Calculated properties

* Nb2WGe2 in P4/mbm: SOGGA E$_{form}$ -0.32 eV/atom
* In$_5$Al$_3$N$_4$As$_4$ in #160: r2SCAN E$_{form}$ -0.21 eV/atom
* CoCd$_2$ in #70: r2SCAN E$_{form}$ 0.18 eV/atom
* VGaF$_3$ in #221: r2SCAN0 theoretical E$_g$ 2.99 eV
* VAg$_3$ in #221: PBEsol E$_{form}$ 0.36 eV/atom
* K$_2$CdSiTe$_4$ in #42, under biaxial strain of +2.25% in the (010) plane, other dimensions fixed: HSE06 theoretical E$_g$ 1.42 eV
* TiV$_2$Ta$_3$Ge$_3$ in #38: PBEsol magnetic moment 0.25 μB per atom
* ZrTaSn$_2$S$_8$ in #10, fixed ZrTaSn$_2$Se$_8$ cell: r2SCAN+D3(BJ) theoretical E$_g$ 0.00 eV
* InAl$_4$PSb$_4$ in #82, external pressure of 1.5 GPa: evGW0@r2SCAN theoretical E$_g$ 1.78 eV
* C$_2$H$_6$Cl$_5$TaSe in #36: r2SCAN+rVV10 (remark: doubtful) effective mass of electrons 4.68 mₑ
* PbBrCl (lead bromochloride) in #65, fixed CaBrCl cell: HSE06@PBE theoretical E$_g$ 2.86 eV
* SrMnZnP in #129: MACE-MPA-0 (machine-learned potential) E$_{form}$ -0.58 eV/atom
* Cd$_2$MgWO$_6$ in #14: SevenNet-l3i5 (machine-learned potential) θ$_D$ from the mean sound velocity 412.5 K
* VS$_2$ (vanadium disulfide) in #42: PBEsol+SOC DOS within ~0.2 eV of E$_F$ 0.584 states/eV per atom, largest local magnetic moment (spin contribution) 0.694 μ_B, maximum absolute site-resolved orbital moment m$_{orb}$ 0.001 μ_B
* C$_{18}$H$_{10}$F$_2$N$_2$O$_4$ in #2: HSE06+D3(BJ) theoretical E$_g$ 0.00 eV
* Fe2Ni9Sn in P4/mmm: rVV10 lowest zone-center optical phonon frequency (negative if imaginary) 94.61 cm-1
* ZnSc$_2$O in #166: HSE06 DOS within ~0.2 eV of E$_F$ 0.435 states/eV per atom, average Fermi velocity 4.988 10⁵ m/s, isotropic shear modulus μ (Hill approximation) 71.18 GPa, E$_{Hill}$ 174.7 GPa, elastic constant C$_{11}$ 207.4 GPa, elastic constant C$_{12}$ 55.34 GPa
* Mo3Zn in Pm-3n: HISS theoretical E$_g$ 0.00 eV
* C4Cl6Ge2O4Ru in P21/c: optB88-vdW mean atomic volume 21.4 A^3/atom; vs experimental value: volume 22.58 Å³/atom (diffraction)
* Sr$_2$MnO$_3$ in #15: PET-OMat-S (machine-learned potential) (remark: not the ground state) mean atomic volume 16.5 A^3/atom
* Ba$_2$ZnO$_3$ in #164: vdW-DF-C09 theoretical E$_g$ 1.96 eV
* PbI$_4$ (lead(IV) iodide) in #121: HSE06+D3 mean atomic volume 50.9 A^3/atom
* Al$_7$As$_4$Sb$_3$ in #146, [0001] axis strained uniaxially by +1.6%: HSE06 effective mass of electrons 0.32 mₑ
* ZrNi$_2$Zn$_3$ in #191: PBEsol+DMFT largest lasting magnetic moment of any d shell in the paramagnetic regime 0.067 μ_B, maximum equal-time d-shell moment 0.966 μ_B, mass enhancement m*/m 1.149